Computed values

## KAlTeSe (C2/c, #15), (001) surface, against: water
r2SCAN+rVV10 results
semilocal ionisation energy: 5.24 eV
semilocal electron affinity: 2.23 eV

## Sc2Ti3Ge4 (Pnma, #62)
DFT-r2SCAN results
volume: 17.3 Å³/atom

## arsenic dioxide (Pna2_1, #33)
r2SCAN+rVV10 results
computed least direct gap: 2.74 eV

## ordered Cd0.5Zn0.5P2 (P4_1, #76), (111) surface
DFT-r2SCAN results
remark: may be polar
surface energy: 0.75 J/m2

## Ca2MgMoO6 (R3, #146), (01-12) surface
DFT-r2SCAN results
surface energy: 1.21 J/m2

## BiSbSe2S (P-6m2, #187)
r2SCAN+D4 results
computed band gap: 0.70 eV

## rubidium ferrate(VI) (Pnma, #62)
r2SCAN+U results
volume: 18.2 Å³/atom

## La2Sc2Si2B (I4/mmm, #139)
DFT-r2SCAN results
shear modulus: 43 GPa
Young's modulus: 107 GPa

## NiCu4Al (P-6, #174)
DFT-r2SCAN results
bulk modulus: 166 GPa

## Ba16LaCu7PaTe7O48 (Cmmm, #65)
r2SCAN+U results
remark: the magnetic order is undecided
largest atomic moment: 0.73 μB
magnetisation: 0.01 T
lead of parallel spins over the best other order: -13 meV per magnetic atom

## lead titanium oxide (R-3, #148)
DFT-r2SCAN results
formation energy: -2.52 eV/atom
measured: PbTiO3 (P4mm): formation enthalpy = -2.476 eV/atom (298 K, Kubaschewski's thermochemical tables)

## MgRuS2 (P-3m1, #164)
DFT-r2SCAN results
bulk modulus: 120 GPa

## Tb6InSi2 (Immm, #71)
DFT-r2SCAN results
shear modulus: 37 GPa
Young's modulus: 93 GPa

## V5B6 (Cmmm, #65), (081) surface
DFT-r2SCAN results
surface energy: 3.59 J/m2

## Er3O3SeCl (P4/nmm, #129)
vdW-DF-cx results
volume: 16.5 Å³/atom

## Bi15TcO8Se16 (P4mm, #99)
DFT-HSE06 results
computed band gap: 1.05 eV